DFT results

As measured, GaP0.25As0.75 (alloy, F-43m) has a band gap of 1.72 eV (film, photoluminescence). GGA-PBEsol gives monoclinic ordered GaP0.25As0.75 [Pm, no. 6] a calculated band-gap energy of 0.69 eV. r2SCAN+rVV10 gives SbFeO3 [R3m] (+0.75% uniaxial strain along [0001]) a calculated band-gap energy of 1.75 eV. AM05 predicts that trigonal NaCaLaBr6 [P312, no. 149] has a calculated band-gap energy of 3.70 eV. GFN1-xTB (tight binding) predicts that orthorhombic NbW2MoS8 [Imm2, no. 44] (-4.5% uniaxial strain along [001]) has a calculated band-gap energy of 0.00 eV. GGA-PBE predicts that B8N7P [Cm] (-1.6% uniaxial strain along [100]) has a calculated band-gap energy of 0.70 eV. HSE06@PBE predicts that trigonal ordered CdSe0.5Te0.5 [P3m1, no. 156] (at 2 GPa) has a calculated band-gap energy of 1.06 eV. In experiments on unstrained SnS2 (P-3m1), the band gap is 2.31 eV. GW (G0W0@PBE) gives 2H-SnS2 [P-3m1] (+1% uniaxial strain along [1-100]) a calculated band-gap energy of 1.97 eV. r2SCAN+rVV10 predicts that orthorhombic ordered W0.25Mo0.75Te2 [Pmm2, no. 25] (+0.8% biaxial strain in the (010) plane) has a calculated band-gap energy of 0.81 eV. GGA-PBE predicts that tetragonal ordered Sn0.5Ge0.5C7 [P-4m2, no. 115] has a calculated band-gap energy of 1.68 eV. HSE06@PBE predicts that orthorhombic GaB3N3P [Pmm2, no. 25] has a calculated band-gap energy of 2.35 eV. r2SCAN meta-GGA gives tetragonal BaPbZrSnO6 [P4mm, no. 99] a calculated band-gap energy of 2.67 eV. As measured, unstrained Ta2O5 (phase not stated) has a band gap of 3.9 eV. HSE06@PBE gives Ta2O5 [Cmmm] (-2% uniaxial strain along [010]) a calculated band-gap energy of 3.87 eV. SCAN gives trigonal ordered NaAlS0.5Se1.5 [P3m1, no. 156] a calculated band-gap energy of 0.27 eV. HSE06 hybrid DFT gives cubic CaVO3 [Pm-3m] a calculated band-gap energy of 0.00 eV. GGA-PBEsol predicts that rhombohedral Ba2Hf7O16 [R-3, no. 148] has a calculated band-gap energy of 4.09 eV. When GaTe0.5Se0.5 (alloy, monoclinic, C2/m) is measured, the band gap is 1.8 eV (nanostructure, photoluminescence). DFT-LDA gives hexagonal ordered GaTe0.5Se0.5 [P-6m2, no. 187] (+2% uniaxial strain along [11-20]) a calculated band-gap energy of 0.00 eV. GGA-PBEsol predicts that B2Nb2SO7 [Cm] (-1% biaxial strain in the (010) plane) has a calculated band-gap energy of 1.13 eV. Experiment gives unstrained Cu (Fm-3m) a band gap of 0 eV (a metal, no gap). DFT-LDA predicts that hcp Cu [P63/mmc] (+3% biaxial strain in the (11-20) plane, other dimensions held) has a calculated band-gap energy of 0.00 eV. GGA-PBE gives NiCu [C2/m] (+3.6% shear strain between [001] and [010]) a calculated band-gap energy of 0.00 eV. GW (G0W0@PBE) gives Ge3Si [P63mc] (remark: doubtful: the step to a band edge, which was taken from another method's bands, may not hold here) a calculated band-gap energy of 0.63 eV. As measured, PbTe (Fm-3m) has a band gap of 0.31 eV (direct). GW (G0W0@PBEsol) gives altaite (lead telluride) a calculated band-gap energy of 0.94 eV. GGA-PBEsol predicts that tetragonal ordered PbZr0.5Ti0.5O3 [I4mm, no. 107] (-2.4% biaxial strain in the (001) plane) has a calculated band-gap energy of 2.17 eV. Measurements on Mg0.25Zn0.75O (alloy, wurtzite, P63mc) find a band gap of 3.8 eV (film, 300 K, optical absorption). GW (G0W0@PBEsol) predicts that MgZn3O4 [P3m1] (+2.4% biaxial strain in the (11-20) plane) has a calculated band-gap energy of 2.33 eV. HSE06@PBE gives monoclinic InGaAlP3 [Cm, no. 8] (at 4 GPa) a calculated band-gap energy of 2.17 eV.